## RuTi2Si2 (Immm)
hybrid DFT (HSE06) results
theoretical E_gap: 0.0 eV

## GeTe (P6_3/mmc)
hybrid DFT (HSE06) results
theoretical E_gap: 0.0 eV
experimental value: GeTe (amorphous): optical gap = 0.52 eV (298 K, photon energy where absorption coefficient is 100 cm-1)

## Ni2ZrB2 (I4/mmm)
HSE12+SOC results
theoretical E_gap: 0.0 eV

## orthorhombic CuSrO2, +2.4% shear strain between [010] and [001]
BLYP results
theoretical E_gap: 0.0 eV
experimental value: unstrained CuSrO2 (Cmcm): band gap = 1.42 eV (single crystal, 300 K, polarized absorption)